{"formula": "Ta2TiNbO8", "sg": "Imm2, #44", "xc": "DFT (PBE)", "calculated band gap [eV]": 0.0}
{"formula": "SnGeSi4N8", "sg": "Pm", "xc": "HSE06@PBE", "calculated band gap [eV]": 4.1}
{"formula": "SiGeO4", "sg": "Cmmm, #65", "xc": "DFT (PBE)", "calculated band gap [eV]": 2.6}
{"formula": "InGa3Se3S", "sg": "P3m1, #156", "xc": "DFT-LDA", "calculated band gap [eV]": 0.5}
{"formula": "BaVO2S", "sg": "Pmm2, #25", "case": "ε_[010] = +1.5%, uniaxial", "xc": "r2SCAN meta-GGA", "calculated band gap [eV]": 0.0}
{"formula": "ZrSi3O8", "sg": "C2", "case": "+1.5% shear strain between [010] and [100]", "xc": "HSE06@PBE", "calculated band gap [eV]": 6.9}
{"formula": "SnGeSSe", "sg": "Pm, #6", "case": "+2.25% [010]/[100] shear strain", "xc": "GW (G₀W₀@PBEsol)", "calculated band gap [eV]": 0.8}
{"formula": "InGa3Al2N6", "sg": "R3, #146", "case": "(0001)-plane biaxial strain: -3%", "xc": "HSE06@PBE", "calculated band gap [eV]": 3.5}
{"formula": "NbMoCN", "sg": "R3m, #160", "case": "(0001)-plane biaxial strain: -2%", "xc": "WC", "calculated band gap [eV]": 0.0}
{"formula": "Hg3SiTe", "sg": "Pmmm, #47", "xc": "DFT-LDA", "calculated band gap [eV]": 0.0}
{"formula": "BaIn2Te4", "case": "atomically thin sheet", "xc": "GLLB-SC", "calculated band gap [eV]": 1.3}
{"formula": "rutile magnesium difluoride", "case": "at a pressure of 10 GPa", "experiment": "MgF2 (P42/mnm) at ambient pressure: band gap = 12.2 eV", "xc": "GW (G₀W₀@PBE)", "calculated band gap [eV]": 12.1}
{"formula": "ScAlGa6O12", "sg": "P1, #1", "case": "(001)-plane biaxial strain: -0.75%", "xc": "HSE06 hybrid DFT", "calculated band gap [eV]": 4.3}
{"formula": "titanium(IV) oxide-II", "experiment": "TiO2 (Pbcn): optical gap = 3.18 eV (nanostructure, roughly, taken as an indirect gap, at an unstated temperature, by EELS and diffuse reflectance, on a nanocrystalline powder)", "xc": "vdW-DF-cx", "calculated band gap [eV]": 2.7}
{"formula": "lead ferrotantalate", "sg": "Pmm2, #25", "case": "(010)-plane biaxial strain: +1%", "xc": "DFT (PBE)", "remark": "not the ground state", "calculated band gap [eV]": 0.0}
{"formula": "Sr2ZrSnO6", "sg": "P4/mmm", "xc": "HSE06@PBE", "calculated band gap [eV]": 4.1}
{"formula": "In2GaSb3S9", "case": "atomically thin sheet", "xc": "DFT (PBE)", "calculated band gap [eV]": 1.1}
{"formula": "CsRbSn2I6", "sg": "P4/mmm, #123", "experiment": "Cs0.5Rb0.5SnI3 (alloy, Pnma): band gap = 1.5 eV (film, photoluminescence peak)", "xc": "HSE06@PBE", "calculated band gap [eV]": 0.8}
{"formula": "AgBiO2", "sg": "P4mm, #99", "case": "at a pressure of 1.5 GPa", "xc": "HSE06 hybrid DFT", "calculated band gap [eV]": 0.8}
{"formula": "cubic barium titanium oxide", "experiment": "band gap = 3.41 eV (thermal gap from high-temperature equilibrium conductivity (above 600 C), conductivity minimum vs PO2)", "xc": "PBE0", "calculated band gap [eV]": 3.9}
{"formula": "Si3P4", "sg": "P63/m, #176", "xc": "DFT (PBE)", "remark": "doubtful: the gap is so narrow that the bands may be crossed or inverted", "calculated band gap [eV]": 0.0}
{"formula": "GaAlBi2", "sg": "P3m1, #156", "case": "cell parameters taken from GaAlSb2", "xc": "SCAN", "calculated band gap [eV]": 0.0}
{"formula": "ScGaN2", "sg": "P3m1, #156", "xc": "HSE06 hybrid DFT", "calculated band gap [eV]": 3.3}
{"formula": "CaZnSeTe", "sg": "R3m", "case": "at 1.5 GPa", "xc": "HSE06@PBE", "calculated band gap [eV]": 1.4}
{"formula": "strontium tin oxide", "sg": "P4/mbm, #127", "case": "(001)-plane biaxial strain: +1.6%", "experiment": "unstrained SrSnO3 (orthorhombic perovskite, Pnma): band gap = 4.27 eV (indirect)", "xc": "PBEsol+D3", "calculated band gap [eV]": 0.9}
{"formula": "NaBiHf2O6", "sg": "I-42m, #121", "xc": "HSE06@PBE", "calculated band gap [eV]": 3.7}
{"formula": "YInN2", "sg": "R-3m, #166", "xc": "B3LYP", "calculated band gap [eV]": 3.2}
{"formula": "W2SeTe3", "sg": "P3m1, #156", "case": "ε_[11-20] = -1.2%, uniaxial", "xc": "GW (G₀W₀@PBE)", "calculated band gap [eV]": 1.1}
{"formula": "Pt3PdGe2Si2", "sg": "Pm, #6", "case": "ε_[100] = +0.8%, uniaxial", "xc": "r2SCAN meta-GGA", "calculated band gap [eV]": 0.0}
{"formula": "Li6PBi", "sg": "P-6m2", "xc": "SCAN", "calculated band gap [eV]": 0.4}
{"formula": "In2PAs", "sg": "P-4m2, #115", "xc": "GW (G₀W₀@PBE)", "calculated band gap [eV]": 0.6}
{"formula": "Al4P3As", "sg": "Cm, #8", "case": "(001)-plane biaxial strain: +2.4%", "xc": "DFT (PBE)", "calculated band gap [eV]": 1.3}